{"compound": "Ta3Hg", "space_group": "No. 221", "method": "DFT (PBEsol)", "density [g/cm³]": 17.26, "mean distance to the nearest neighbour [Å]": 2.935, "lattice constant a [Å]": 4.151, "mean distance from the Ta site to its 12 nearest neighbours [Å]": 2.935}
{"compound": "MgPbPt6O8", "space_group": "No. 200", "method": "MACE-MPA-0 (machine-learned potential)", "volume [Å³ per atom]": 12}
{"compound": "SnMoO5", "space_group": "No. 11", "system": "(001)-plane biaxial strain: +1.6%, cell clamped out of plane", "method": "rev-vdW-DF2", "computed smallest direct gap [eV]": 2.600}
{"compound": "HfTaFe4", "space_group": "No. 186", "method": "DFT (PBE)", "volume [Å³ per atom]": 14}
{"compound": "LiAsO2", "space_group": "No. 99", "method": "PBE+D3", "mean electron effective mass [electron masses]": 0.45}
{"compound": "AuInSn", "space_group": "No. 38", "system": "+2% [001] uniaxial strain, lateral dimensions fixed", "method": "r2SCAN meta-GGA", "density of states within about 0.4 eV of the Fermi level [states/eV per atom]": 0.365, "energy relative to the unstrained cell [meV/atom]": 2.722, "uniaxial stress, positive in tension [GPa]": 1.871}
{"compound": "ScSnGeSbSe5", "space_group": "P3m1", "system": "+2% biaxial strain in the (0001) plane, other dimensions held", "method": "r2SCAN0", "computed band gap [eV]": 1.7}
{"compound": "Li2AgGe", "space_group": "No. 166", "system": "at 1.5 gigapascals", "method": "DFT (PBE)", "volume [Å³ per atom]": 15, "measured": "Li2AgGe (R-3m) at ambient pressure: volume 15.20 Å³/atom (150 K, diffraction)"}
{"compound": "BiSbS3", "system": "nanosheet, +1.5% in-plane uniaxial strain perpendicular to the shortest lattice vector, other dimensions fixed", "method": "DFT (PBE)", "remark": "doubtful", "electron affinity [eV]": 5.4}
{"compound": "W2Ta3", "space_group": "No. 69", "system": "uniaxial strain ε = -3% along [100]", "method": "r2SCAN meta-GGA", "longest distance from W to its first shell of neighbours [Å]": 3.267, "mean transverse strain [%]": 1.122}
{"compound": "NaNS2", "space_group": "No. 44", "method": "MACE-MPA-0 (machine-learned potential)", "remark": "doubtful: it relaxed to a cell whose proportions differ from the given one's by over 8%", "formation energy [eV per atom]": 0.0}
{"compound": "CuSe2", "space_group": "Pnnm", "system": "+0.8% biaxial strain in the (001) plane", "method": "DFT (PBEsol)", "density of states within about 0.2 eV of the Fermi level [states/eV per atom]": 0.481, "energy relative to the unstrained cell [meV/atom]": 0.889, "mean in-plane stress, positive in tension [GPa]": 1.002}
{"compound": "ZnCr2O4", "space_group": "No. 227", "system": "biaxially strained by +2.4% in the (001) plane", "method": "rigid-ion Morse (force field)", "remark": "not the ground state; without LO-TO splitting", "highest zone-center phonon frequency [cm⁻¹]": 821, "measured": "unstrained ZnCr2O4 (cubic spinel, Fd-3m): highest zone-centre phonon 688 cm⁻¹ (single crystal, 300 K, Raman scattering)"}
{"compound": "ordered Mg0.5Zn0.5O", "space_group": "No. 26", "method": "rigid-ion Morse (force field)", "shear modulus (Hill average) [GPa]": 34.23, "Young's modulus (Hill average) [GPa]": 94.60}
{"compound": "MgAl2HfO6", "space_group": "No. 44", "method": "DFT (PBEsol)", "mean electron effective mass [electron masses]": 1.00}
{"compound": "rutile HfO2", "method": "DFT (PBEsol)", "energy relative to the fluorite structure [meV/atom]": -19.10}
{"compound": "Pb3ZnS4", "space_group": "No. 166", "method": "MACE-MPA-0 (machine-learned potential)", "remark": "without LO-TO splitting", "highest zone-center phonon frequency [cm⁻¹]": 265}
{"compound": "WMo2ReS8", "space_group": "No. 25", "system": "uniaxial strain ε = +1.5% along [001]", "method": "optB88-vdW", "density of states within about 0.4 eV of the Fermi level [states/eV per atom]": 0.244, "energy relative to the unstrained cell [meV/atom]": 2.159, "uniaxial stress, positive in tension [GPa]": 2.468}
{"compound": "ScInN2", "space_group": "P4/mmm", "system": "+0.5% uniaxial strain along [001]", "method": "DFT-LDA", "energy relative to the unstrained cell [meV/atom]": 0.192, "uniaxial stress, positive in tension [GPa]": 1.258}
{"compound": "ZnO", "space_group": "No. 136", "method": "LDA+U", "transverse speed of sound in a polycrystal [km/s]": 2.585, "elastic Debye temperature [K]": 387.9, "measured": "ZnO (P63mc): transverse speed of sound 2.945 km/s (300 K), Debye temperature 415 K"}
{"compound": "Cd3PSb", "space_group": "Cmme", "method": "r2SCAN meta-GGA", "computed band gap [eV]": 0.0}
{"compound": "ordered In0.5Ga1.5BN3", "space_group": "No. 156", "method": "DFT (PBE)", "remark": "doubtful: it includes the strain energy of another functional's geometry", "formation energy [eV per atom]": -0.2}
{"compound": "BaSrZr2O6", "space_group": "P4/mmm", "system": "+3% biaxial strain in the (001) plane", "method": "r2SCAN meta-GGA", "strain normal to the (001) plane [%]": -1.338}
{"compound": "Ni4Al2BiSb", "space_group": "No. 6", "system": "uniaxial strain ε = -1% along [001]", "method": "DFT-LDA", "longest distance from Ni to its first shell of neighbours [Å]": 3.083, "mean transverse strain [%]": 0.383}